Compound & Symmetry & Functional & Atomic volume [A^3/atom] & measured \\
\hline
FeRuO4 & P21/c & r2SCAN+U & 10.5 & - \\
Ag1 Cs2 S4 Ta1 & Fddd, no. 70 & r2SCAN+rVV10 & 31.8 & volume 32.40 Å³/atom (diffraction) \\
Al1 Ba2 Nd1 O5 & P21, no. 4 & r²SCAN & 16.8 & - \\
Li8 N2 Te1 & I41md, no. 109 & r²SCAN & 11.9 & - \\
Ba1 O8 Si1 V2 & P-3, no. 147 & r²SCAN & 13.8 & - \\
rocksalt TbS & - & r²SCAN & 21.2 & volume 20.98 Å³/atom (diffraction) \\
Bi2 F1 In1 S4 & C2/m, no. 12 & r2SCAN+rVV10 & 21.4 & - \\
Cd1 O3 Se1 & Pnma, no. 62 & r²SCAN & 13.6 & volume 13.43 Å³/atom (298 K, diffraction) \\
alpha-quartz-type FePO4 & P3121 & r2SCAN+U & 13.8 & volume 13.66 Å³/atom (293 K, diffraction) \\
Cr1 Dy1 O6 Te1 & P-31c, no. 163 & r2SCAN+U & 12.2 & - \\
NbS2Cl2 & C2/m & r2SCAN+rVV10 & 21.6 & volume 21.75 Å³/atom (diffraction) \\
As1 In1 O3 & R3m, no. 160 & r²SCAN & 15.6 & - \\
LaWO4Cl & Pnma & r²SCAN & 16.0 & - \\
CeP & Fm-3m & r2SCAN+rVV10 & 25.6 & volume 25.63 Å³/atom (diffraction) \\
Fe3(PO4)2·8H2O & C2/m & r2SCAN+U+rVV10 & 8.1 & volume 8.38 Å³/atom (diffraction) \\
MgGa2SnN4 & I-42m & r²SCAN & 12.6 & - \\
S2 Se2 Te2 W3 & P3m1, no. 156 & r2SCAN+rVV10 & 21.9 & - \\
Ca1 O4 W1 & P2/c, no. 13 & r²SCAN & 12.7 & Ca1 O4 W1 (I41/a): volume 13.02 Å³/atom (298 K, diffraction) \\
N6 Sc1 Y5 & C2/m, no. 12 & r²SCAN & 14.1 & - \\
Ba3 Mn1 O6 Sb2 & P-3m1, no. 164 & r2SCAN+U & 17.6 & - \\
ordered Mg0.5Zn0.5F2 & Pnc2, no. 30 & r²SCAN & 11.0 & - \\
Ca3 Lu4 O9 & R3, no. 146 & r²SCAN & 14.4 & - \\
ordered InAs0.5P0.5 & P-4m2, no. 115 & r2SCAN+rVV10 & 26.8 & - \\
F4 La2 Te1 & R-3m, no. 166 & r²SCAN & 18.1 & - \\